* rock-salt BaO [Fm-3m], (110) surface, 9.9 Å film: PBEsol electron affinity 1.2 eV; vs measured: BaO (Fm-3m): electron affinity = 0.57 eV (powder, quoted from Tsou and Hensley)
* monoclinic Al6 Ga2 N1 P7 [#8]: PET-MAD-S 1.6+D3(BJ) (machine-learned potential) shear modulus (Hill average) 53.96 GPa, Young's modulus (Hill average) 135.4 GPa, highest zone-centre vibration of the computed cell 577.4 cm⁻¹, energy of mixing from Al3GaN4 and Al3GaP4 in the P63mc structure 98.50 meV/atom, Poisson's ratio (Hill average) 0.255, Vickers hardness (empirical estimate) 8.148 GPa
* Sb4S4BrI3 [Pm], neutral S vacancy (site 1 of 4), 24-atom cell, from the pure elements: PET-OMAD-S+D3(BJ) (machine-learned potential) defect formation energy 1.8 eV
* tetragonal Al2 Cu1 Ru1 [#123]: LDA energy of formation -0.5 eV/atom
* orthorhombic P2 Zr1 [#62], Nb atom occupying a Zr lattice site (NbZr), 1 of 8 replaced: PBE substitution energy 1.4 eV
* hexagonal Al1 Sc2 [#194]: PBE volume 21 Å³/atom
* orthorhombic C [#69], B at a substitutional site (BC), 1 of 48 replaced: optB88-vdW calculated gap between filled and empty levels 0.000 eV
* Ga6 S2 Se1 Te3, neutral Te-on-S antisite defect (TeS) in a sheet, 36-atom simulation cell: HSE06 calculated widest gap near the Fermi level 2.006 eV, calculated gap between filled and empty levels 2.006 eV
* orthorhombic Rh1 Ru5 [#25]: PBE lattice constant a 2.722 Å, lattice constant b 12.89 Å, lattice constant c 4.719 Å
* rhombohedral Mg1 S2 [#166], (11-20) slab, 3.9 Å thick film: r2SCAN ionization energy 5.9 eV
* HfSSe, neutral Se-on-S antisite (site 1 of 3) in a sheet, 27-atom cell, from the pure elements: r2SCAN (remark: doubtful: it includes the strain energy of another functional's geometry) defect formation energy 0.5 eV
* rhombohedral C1 N1 Ti2 [#166]: LDA density of states within about 0.2 eV of the Fermi level 0.324 states/eV per atom, mean Fermi velocity 6.112 10⁵ m/s
* cubic As4 Sc3 Th1 [#221], Sn atom occupying an As lattice site (SnAs) (next to 6 Sc), doped with 25% tin: r2SCAN density of states within about 0.4 eV of the Fermi level 0.255 states/eV per atom
* hexagonal Y2O3 [#164], (11-20) slab, 5.5 Å thick film: HSE06@PBE ionization energy 5.1 eV
* NbW2MoSe8 [P-6m2]: r2SCAN+D3(BJ) density of states within about 0.4 eV of the Fermi level 0.222 states/eV per atom
* monoclinic Mg1 O2 Zn1 [#8], (010) slab, 6.5 Å thick film: PET-OMat-S+D3(BJ) (machine-learned potential) surface energy 1.4 J/m2
* monoclinic Al1 As2 Bi2 Ga2 In1 [#6]: PBE+D3(BJ) (remark: doubtful: it includes the strain energy of another functional's geometry) energy of formation -0.1 eV/atom
* MgGeTi2O6 [R3]: PBEsol highest zone-centre vibration of the computed cell 695.3 cm⁻¹, hole mass (harmonic mean over directions) 5.048 m_e
* hexagonal La1 Y1 [#187]: SevenNet-0 (machine-learned potential) volume 35 Å³/atom
* trigonal Ag2 In3 [#164], (0001) slab, 5.8 Å thick film: LDA calculated band gap 0.0 eV
* cubic C4 Ta3 Ti1 [#221], Zr atom occupying a Ti lattice site (ZrTi), 1 of 4 replaced: PBE (remark: doubtful) density of states within about 0.4 eV of the Fermi level 0.327 states/eV per atom
* rock-salt GaN, (001) slab, 12.7 Å thick film: PBEsol ionization energy 4.7 eV; vs measured: GaN (P63mc): ionisation energy = 7.5 eV (p-type; sum of electron affinity and band gap)
* Hg2GeO4 [Fddd]: LDA volume 14 Å³/atom; vs measured: volume = 14.35 Å³/atom (diffraction)
* rhombohedral Ge1 Sb2 Se2 Te2 [#160]: LDA mean electron mass 0.12 m_e